Crystal  Space group  System  Theory  Remark  Average volume per atom [Å3/atom]  expt.
Mg6AgZn  I4/mmm  -  BLYP  -  21.4  -
ordered Ir3Si0.5Ge0.5  I-42m  +2.25% [001] uniaxial strain  DFT (PBEsol)  -  14.0  -
Ag2HgPbSe2Te2  Fmm2  -  vdW-DF3-opt1  -  31.3  -
NiSi2  Fm-3m  -  TPSS  -  13.1  volume 13.17 Å³/atom (diffraction)
Ni2AuAl  P4/mmm  -  HSE12s  -  12.7  -
Pb5S2Se2Te  R3m  -2% [0001] uniaxial strain  AM05  -  28.2  -
Li4NCl  R-3m  -0.5% (0001) biaxial strain  PET-OMat-S (machine-learned potential)  -  12.6  -
trigonal BaSi2  P-3m1  -  DFT (PBEsol)  -  24.4  volume 25.20 Å³/atom (diffraction)
Ag3BiS4  I-42m  -  DFT (r2SCAN)  -  24.9  -
In6Al2O  Fm-3m  -  hybrid DFT (HSE06)  -  22.9  -
elpasolite Na2LiAlH6  -  -  r2SCAN+D3(BJ)-ATM  -  9.5  -
IrO2  P42/mnm  -2.4% (110) biaxial strain  DFT (PBEsol)  -  10.2  unstrained IrO2 (P42/mnm): volume 10.68 Å³/atom (diffraction)
Be3ZnSe4  Amm2  -  hybrid DFT (HSE06)  -  18.5  -
LaBr2I  Cmcm  -  hybrid DFT (HSE06)  doubtful: it relaxed to a cell whose proportions differ from the given one's by over 8%  37.9  -
Al4N3As  Cm  -  DFT (LDA)  -  12.7  -
Hf2RuZn  P4/mmm  -  PET-OMAD-S (machine-learned potential)  -  17.1  -